DFT results

[GW (G₀W₀@PBE)] cubic PbTiO3 (Pm-3m), started as Pm-3m: calculated minimum direct band gap = 2.844 eV
[r²SCAN+rVV10] AlB₇P₈ (Imm2): calculated minimum direct band gap = 0.940 eV
[PBE0@PBE] gallium mononitride (GaN) (R3̄m): calculated minimum direct band gap = 2.456 eV [expt.: GaN (P63mc): band gap = 3.4 eV (bulk)]
[WC] corundum-type gallium sesquioxide: calculated minimum direct band gap = 2.503 eV [expt.: smallest direct gap = 5.3 eV (α (corundum))]
[DFT-HSE06] Al₄P₂AsSb (Amm2): calculated minimum direct band gap = 1.374 eV
[DFT-HSE06] HgB₂TiO₆ (R3̄), +1.5% (0001) biaxial strain: calculated minimum direct band gap = 4.078 eV
[GLLB-SC] SnPbGeSi3N8 (Pm): calculated minimum direct band gap = 2.345 eV
[PBE0@PBE] BiSbS₃, 2D form, cell parameters taken from BiSbSe₃: calculated minimum direct band gap = 2.361 eV
[SCAN] ordered Mg₀.₂Zn₀.₈O (I4̄m2), at 2.5 GPa: calculated minimum direct band gap = 1.510 eV [expt.: Mg0.2Zn0.8O (alloy, Fm-3m): smallest direct gap = 4.73 eV (film, abstract says band gap)]
[HSE06@PBE] PbSnO₂ (Cm): calculated minimum direct band gap = 2.225 eV
[DFT-HSE06] ordered GeS₀.₅Se₀.₅, 2D form: calculated minimum direct band gap = 1.499 eV
[DFT-PBEsol] ordered Ga₀.₁₂₅Al₀.₈₇₅P (R3m), +2% biaxial strain parallel to (112̄0), zero out-of-plane strain: calculated minimum direct band gap = 1.914 eV
[GW (G₀W₀@PBE)] α-quartz silicon(IV) oxide: calculated minimum direct band gap = 9.075 eV [expt.: SiO2 (P42/mnm): optical gap = 8.75 eV (single crystal, 290 K, optical absorption threshold)]
[DFT-PBEsol] GeTi2O6 (C2), on the lattice of HfTi2O6: calculated minimum direct band gap = 3.265 eV
[HSE06@PBE] ZrHfS₂Se₂ (P3̄m1), +3% uniaxial strain parallel to [11̄00]: calculated minimum direct band gap = 1.547 eV
[GW (G₀W₀@PBEsol)] 4H-carbon: calculated minimum direct band gap = 7.003 eV [expt.: C (diamond, Fd-3m): smallest direct gap = 7.3 eV (Γ25'v to Γ15c)]
[HSE06@PBE] P-aurous bromide, -1.5% uniaxial strain parallel to [100]: calculated minimum direct band gap = 2.349 eV
[HSE06@PBE] InNbO2Te2 (P21), +2% uniaxial strain along [001]: calculated minimum direct band gap = 1.060 eV
[rVV10] HfSiC2 (P63mc): calculated minimum direct band gap = 1.116 eV
[DFT-PBEsol] TaO2F (P42/mmc): calculated minimum direct band gap = 2.454 eV [expt.: TaO2F (Pm-3m): optical gap = 4.1 eV (powder, diffuse reflectance)]
[DFT-PBE] Sn₂PbSrO₆ (I4̄2m): calculated minimum direct band gap = 1.705 eV
[DFT-HSE06] hafnium(IV) silicate (HfSiO₄) (I4̄), cell parameters taken from GeSiO₄: calculated minimum direct band gap = 7.035 eV
[AM05] Al₃Ga₄P₇ (R3m): calculated minimum direct band gap = 1.716 eV
[HSE06@PBE] Na₃Cl₂Br (I4/mmm), +1% (110) biaxial strain: calculated minimum direct band gap = 5.821 eV
[DFT-PBEsol] KCu3S2 (C2/m): calculated minimum direct band gap = 0.510 eV [expt.: band gap = 1.46 eV (powder, UV-vis absorption)]
[DFT-HSE06] La₂MgO₄ (I4/mmm): calculated minimum direct band gap = 3.997 eV
[DFT-PBE] NKN (KNaNb₂O₆) (R3m): calculated minimum direct band gap = 2.420 eV
[DFT-PBEsol] rutile titanium(IV) oxide: calculated minimum direct band gap = 1.869 eV [expt.: smallest direct gap = 3.2 eV (rutile)]
[DFT-PBE] In₂Cd₃SiO₈ (Cm), +1% (100) biaxial strain: calculated minimum direct band gap = 0.715 eV
[WC] chalcopyrite CuGaSe2 (I-42d), at 6 GPa: calculated minimum direct band gap = 0.369 eV [expt.: CuGaSe2 (chalcopyrite, I-42d) at ambient pressure: band gap = 1.7 eV (298 K)]
[HSE06@PBE] Zn₂GeSiN₄ (Pc), +1% biaxial strain parallel to (100), zero out-of-plane strain: calculated minimum direct band gap = 3.756 eV
[GLLB-SC] ordered CdS₀.₇₅Se₀.₂₅ (P3m1), at 8 GPa: calculated minimum direct band gap = 2.045 eV